First-principles data

HISS gives cubic magnesium peroxide a calculated direct band gap of 8.136 eV. In the lab, MgO2 (Pa-3) shows an optical gap of 4.41 eV (nanostructure, UV-Vis absorption).
evGW0@r2SCAN gives Mg₂CdZn₃Te₆ [P3m1, trigonal] ((0001) biaxial strain, ε = +1.6%) a calculated direct band gap of 2.397 eV.
HSE06 gives CaMg₂Se₃ [Immm, orthorhombic] a calculated direct band gap of 3.127 eV.
HSE06 gives SnGeO₄ [Pnc2, orthorhombic] a calculated direct band gap of 3.379 eV.
DD-r2SCANH gives Sr₃AlO₄F [I4/mcm, tetragonal] a calculated direct band gap of 8.066 eV.
HSE06 predicts that Cs2AuH5 [I4mm] has a calculated direct band gap of 2.326 eV.
HSE06 gives BaSrMgB₂S₆ [Cm, monoclinic] (+2% biaxial strain in (100), no Poisson relaxation) a calculated direct band gap of 2.740 eV.
r2SCAN0 gives K₅H₄F [R3̄m, rhombohedral] (shear strain of +2.4% between the [0001] and [112̄0] directions) a calculated direct band gap of 5.733 eV.
r2SCAN predicts that SnSi₂Ge₃ [I4̄m2, tetragonal] (uniaxial strain ∥ [001]: +2%, transverse dimensions constant) has a calculated direct band gap of 0.468 eV.
LDA gives ScAs₃Te₆ [R3m, rhombohedral] a calculated direct band gap of 0.512 eV.
r2SCAN gives B₂PAs [P4̄m2, tetragonal] (-2.4% strain applied along the [100] axis) a calculated direct band gap of 1.266 eV.
r2SCAN predicts that Sn₂ZrSe₆ [R3̄, rhombohedral] (-3.6% biaxial strain in (0001), no Poisson relaxation) has a calculated direct band gap of 0.908 eV.